First-principles data

DFT-PBE run on CrIr3 (Pm-3m, No. 221) finished: maximum on-site magnetic moment = 1.72 Bohr magnetons, μ_0M_s = 0.25 T, modulus of the electron spin polarization P(E_F) = 46 %, energy change from FM to the most stable non-FM ordering = 84 meV per magnetic atom
r²SCAN+rVV10 run on (111) MgRh3H4 surface (Pm-3m, No. 221), terminated at a different atomic plane finished: surface energy σ = 1.4 J/m^2
r²SCAN+rVV10 run on LaCuOSe (P4/nmm, No. 129) finished: volume per atom = 18 Å3/atom; vs experiment: volume 18.19 Å³/atom (diffraction)
DFT-r2SCAN run on (010) Ra2Rh5B4 surface (Fmmm, No. 69), terminated at a different atomic plane finished: surface energy σ = 1.1 J/m^2